crystal	space group	system	measured	theory	remark	result
PtSi3As2	P1, triclinic	Pd on the Pt site (Pd_{Pt}) (site 2 of 2), substitution level 1/6	-	optB88-vdW	-	theoretical largest Eg near the Fermi energy 0.281 eV; theoretical occupied-unoccupied gap 0.281 eV
WRuNiSi3(11-20) slab	R3m, rhombohedral	film thickness 7.8 Å	-	r²SCAN+rVV10	doubtful: it includes the strain energy of another functional's geometry	surface energy γ 2.09 J m-2
W4Mo3(11-20) slab	R3m, rhombohedral	film thickness 6.7 Å	-	HSE06	doubtful: it includes the strain energy of another functional's geometry	surface energy γ 3.66 J m-2
Hf3Rh2NiGa3	P31m, trigonal	neutral Ga antisite on the Hf site (Ga_{Hf}), 27 atoms per supercell, pure elements as reference	-	rev-vdW-DF2	doubtful: it includes the strain energy of another functional's geometry	defect formation energy 1.60 eV
HfFeRhAl	-	(110) slab, around 9 angstroms thick, outermost aluminum swapped out for indium	-	GGA-PBEsol	-	mean NN distance 2.585 Å; vertical distance between the top and bottom atoms 7.297 Å; substituent–host NN distance in the slab 2.654 Å
CoS2Cl2	C2/m	-	-	TM	-	theoretical band gap 0.58 eV
Rh(0001) slab	R-3m, rhombohedral	film thickness 19.6 Å	bulk Rh (Fm-3m): band gap 0 eV (a metal, no gap)	r²SCAN+SOC	-	theoretical band gap 0.00 eV
Sc2PdAg	Fm-3m, cubic	neutral Ag monovacancy (V_{Ag}), 32-atom supercell	-	r²SCAN	-	electronic density of states near the Fermi level (within about 0.4 eV) 0.759 states/eV per atom
Ca4Bi3SbO14	C2/m, monoclinic	-	-	HSE06	-	Ca2Bi2O7–Ca2Sb2O7 mixing energy (Imma endmembers as reference) 9.307 meV per atom
Ca4Mg4Si3Ge	I4mm, tetragonal	-	-	SevenNet-0 (machine-learned potential)	-	aggregate shear-wave velocity VS 2.906 km/s; Debye characteristic temperature from elastic data 338.9 K
MnGeO3	C2/c, monoclinic	Ga on the Ge site (Ga_{Ge}), substitution level 1/8	-	B3LYP	not the ground state	theoretical largest Eg near the Fermi energy 1.054 eV; theoretical occupied-unoccupied gap 1.051 eV; total magnetic moment per cell 39 μB; max. atomic spin moment ms 4.385 μB
LaIr2B2N	I4/mmm, tetragonal	Pb on the Ir site (Pb_{Ir}), substitution level 1/10	-	rev-vdW-DF2	doubtful: it includes the strain energy of another functional's geometry	substitution energy 4.77 eV
Zr4CuAu3In4	P-43m, cubic	-	-	r²SCAN	-	median optical transition energy 2.048 eV; ZrAuIn–ZrCuIn mixing energy (F-43m endmembers as reference) 8.804 meV per atom
Mo4Al3	I4/mmm	Pb substituting for Al (next to 8 Al and 6 Mo), 1 in 15	-	HSE06	-	electronic density of states near the Fermi level (within about 0.4 eV) 0.349 states/eV per atom
ThOI2	R3m, rhombohedral	isolated sheet, 1L	-	HSE06+D3(BJ)	-	theoretical lowest direct band-gap energy E_dir 2.538 eV
Au2Cu3(110) slab	Immm, orthorhombic	film thickness 8.6 Å	-	GGA-PBEsol	-	work function 5.06 eV
Mn4AlFeCo2C8	C2	-	-	GGA-PBEsol	-	mean nearest-neighbour (NN) distance of iron for a coordination number of 4 1.829 Å; mean nearest-neighbour (NN) distance of aluminum for a coordination number of 4 2.004 Å
Ge3Si(001) slab	P2_1/m, monoclinic	film thickness: 13.0 Å, termination: H	-	r²SCAN	-	conduction band minimum below the vacuum level 3.69 eV
Ti2Te2P	R-3m, rhombohedral	isolated sheet, layer count 2	-	r²SCAN+rVV10	-	electronic density of states near the Fermi level (within about 0.2 eV) 0.393 states/eV per atom
In3Se	R-3m, rhombohedral	S on the Se site (S_{Se}), substitution level 1/7	-	r²SCAN	-	a 3.974 Å; length of lattice vector c 23.31 Å; average bond length at the dopant site (6 nearest neighbors) 2.830 Å; change in average atomic volume -0.754 %
Y5TeSe5	P-1, triclinic	neutral Kr at an interstitial site (Kr_{i}), 33 atoms per supercell, pure elements as reference	-	LDA	doubtful: it includes the strain energy of another functional's geometry	defect formation energy 1.55 eV
KNa2Sb	Fm-3m, cubic	-	-	HSE06	doubtful: it includes the strain energy of another functional's geometry	heat of formation -0.51 eV per atom
Pd6ZnIn5(010) slab	C2/m, monoclinic	film thickness 20.5 Å	-	r²SCAN	-	mean NN distance 2.725 Å; geometric slab thickness excluding atomic radii 18.58 Å; separation of the closest pair of atoms 2.598 Å
Na5AgAs2S8	Pm, monoclinic	-	-	HSE06	doubtful: it includes the strain energy of another functional's geometry	Ag3AsS4–Na3AsS4 mixing energy (Pmn21 endmembers as reference) 6.905 meV per atom
Cu2PdSn	Pmn2_1, orthorhombic	neutral Sn monovacancy (V_{Sn}), 32 atoms per supercell, pure elements as reference	-	r²SCAN	-	defect formation energy 1.84 eV
Ru3NiCu3	Fmm2, orthorhombic	-	-	PBEsol+DMFT	-	largest local d moment surviving at long times in the paramagnet 0.300 μB; highest instantaneous on-site magnetic moment of the d electrons 1.583 μB; QP mass enhancement 1.308
Sn4Ge3Si5	Pm, monoclinic	neutral Ge monovacancy (V_{Ge}) (site 2 of 3), 24 atoms per supercell, pure elements as reference	-	r²SCAN+SOC	doubtful	defect formation energy 1.97 eV
ScSb	P6_3/mmc, hexagonal	-	ScSb (Fm-3m): formation enthalpy -224 kJ/mol (298 K, direct synthesis calorimetry)	mBEEF	doubtful: it includes the strain energy of another functional's geometry	heat of formation -1.03 eV per atom
InAu2Sb	P-6m2, hexagonal	neutral Au antisite on the In site (Au_{In}), 32 atoms per supercell, pure elements as reference	-	PET-OMat-S (machine-learned potential)	-	defect formation energy 0.83 eV
Hf2Pt9Ga	P4/mmm, tetragonal	neutral Hf monovacancy (V_{Hf}), 24 atoms per supercell, pure elements as reference	-	MACE-MPA-0 (machine-learned potential)	-	defect formation energy 5.17 eV
ZrPd14Au	P4/mmm, tetragonal	neutral Pd monovacancy (V_{Pd}) (site 1 of 5), 32-atom supercell	-	HSE06	-	electronic density of states near the Fermi level (within about 0.4 eV) 0.775 states/eV per atom
L12 Pt3In	-	-	-	GGA-PBEsol	-	electronic density of states near the Fermi level (within about 0.4 eV) 0.695 states/eV per atom